Calculated properties

CdSbSe₂Cl [C2/m, no. 12], (101̄) facet by r2SCAN+rVV10 -> ionization potential (IP) 5.92 eV
HgGa₄As₄Se [Imm2, no. 44], temperature: 600, bands: hse06, carriers: electrons, doping: 19 by r2SCAN's bands fitted to HSE06's (with spin-orbit coupling) -> input bandgap (HSE06+SOC) 0.96 eV
Y₃InS₆ [R3, no. 146] by r²SCAN -> V/N 24.6 Å3/atom
Sc6ZnTe2 [P-62m], (10-10) surface by LDA -> E_vac − EF 3.67 eV
orthorhombic MoGe₂ by r2SCAN+rVV10 -> V/N 15.6 Å3/atom [expt.: volume 15.65 Å³/atom (diffraction)]
Ba₂CaRh [Immm, no. 71] by r2SCAN+rVV10 -> G-modulus 10 GPa, elastic modulus 24 GPa
Sc5Tc2C7 [Cmmm] by r²SCAN -> density ρ 4.91 g/cm^3, energy above the convex hull of competing phases -43 meV atom⁻¹, cohesive energy of the solid 6.73 eV per atom, N(EF) 0.19 per eV per atom
La₂ThSe₅ [Pnma, no. 62] by r²SCAN -> density ρ 6.81 g/cm^3, energy above the convex hull of competing phases -39 meV atom⁻¹, cohesive energy of the solid 5.57 eV per atom
Al₂Sn₄O₁₁ [P1̄, no. 2] by r2SCAN+rVV10 -> r2SCAN phonon thermal conductivity in the a direction at room temperature from Boltzmann transport theory 16.22 W/m-K, lattice thermal conductivity along the b axis at room temperature (BTE, r2SCAN) 14.74 W/m-K, lattice thermal conductivity along [001] at room temperature obtained by solving the BTE with r2SCAN force constants 11.78 W/m-K, r2SCAN BTE mean free path Λ50 at 50% thermal conductivity accumulation at room temperature 61.3 nm, κL (avg., isotopically pure, 300 K, r2SCAN-BTE) 14.45 W/m-K, r2SCAN BTE 4ph share of heat-carrying phonon scattering at room temperature 4.0 %
β-AuSe [C2/m] by rev-vdW-DF2 -> ΔHf -0.06 eV per atom [expt.: formation enthalpy -9.008 kJ/mol]
Cu2NiO2 [C2/c] by Boltzmann equation in r2SCAN+U -> wave-like tunneling fraction of the lattice thermal conductivity at room temperature from the Boltzmann transport equation with r2SCAN+U 3.84 %, mean fractional linewidth ⟨Γ/ω⟩ at room temperature from the r2SCAN+U phonon Boltzmann equation 1.69 %
Li₂Tl₂GeTe₄ [Ibam, no. 72], temperature: 300 by Boltzmann equation in r2SCAN+rVV10 -> mean relative phonon linewidth at room temperature (BTE, r2SCAN) 8.78 %
PtS2 [P-3m1] by HSE06+D3 -> computed minimum direct energy gap 1.42 eV, computed electronic band gap Eg with SOC included 0.78 eV, density ρ 8.42 g/cm^3, energy above the convex hull of competing phases -47 meV atom⁻¹ [expt.: band gap 0.95 eV, density 7.66 g/cm³ (298 K)]
Ti₂Ge₃Si [Amm2, no. 38], spin-orbit: if heavy by r²SCAN -> Allen-Dynes logarithmic average frequency ωln (r2SCAN, any SOC correction included) 24.9 meV, λ⟨ω²⟩ 156 meV²
Ca2VN3 [C2/c] by AMSET (on r2SCAN's bands) -> μe in the photodiode 10.0 cm²/(V s), μp in the photodiode 16.1 cm²/(V s)
η-W₃Fe₃C by r²SCAN -> density ρ 13.96 g/cm^3, energy above the convex hull of competing phases 89 meV atom⁻¹, cohesive energy of the solid 6.47 eV per atom, N(EF) 0.69 per eV per atom
CeHf₇O₁₆ [P1, no. 1], wavelength: 248, thickness: 2000, diameter: 80, bias: 5, gap: HSE06, bands: semilocal, electron mobility: 1 by HSE06, with r2SCAN's spin-orbit correction (remark: with an input set by hand) -> computed photodiode band gap 3.74 eV
β-VO(SO₄) [Pnma, no. 62] by r2SCAN+rVV10, with HSE06's ε∞ -> maximum zone-center phonon frequency with LO-TO splitting 1263 cm^-1
Al₄SnSb₂Se [I4̄2m, no. 121] by r2SCAN's bands fitted to HSE06's (with spin-orbit coupling) -> input bandgap (HSE06+SOC) 1.40 eV
RbNaTe [P4/nmm, no. 129] by AMSET without the carriers' screening of phonons (r2SCAN's bands fitted to HSE06's, with spin-orbit coupling) -> hole mobility at 600 K (AMSET) 2 cm²/(V s), AMSET-calculated p-type power factor maximized over carrier concentration at 600 K 1.2 μW/(cm K²), Seebeck coefficient calculated with AMSET at 600 K and a hole concentration of 10¹⁹ cm⁻³ 412 μV K⁻¹, figure of merit zT at 600 K and optimal hole doping, using an assumed value of κl 0.07, hole drift mobility along the second-best axis at T = 600 K from AMSET 2 cm²/(V s), 1/τ_POP (holes, pure crystal, 600 K) 702.2 per ps
Sr3Al3Ge2SbO14 [P321] by HSE -> bulk modulus calculated with the HSE06 hybrid functional 107 GPa, G_HSE06 51 GPa, Young's modulus calculated with HSE06 132.4 GPa
Sc4Te3 [Cmmm] by r²SCAN -> total magnetic moment per atom 0.00 μB per atom
LaPd₃S₄ [Pm3̄n, no. 223] by linear response in r2SCAN -> electron-phonon interaction constant λ 0.44
TiTaC2 [I41/amd] by r²SCAN -> density ρ 9.86 g/cm^3, energy above the convex hull of competing phases -3 meV atom⁻¹, cohesive energy of the solid 7.87 eV per atom, N(EF) 0.27 per eV per atom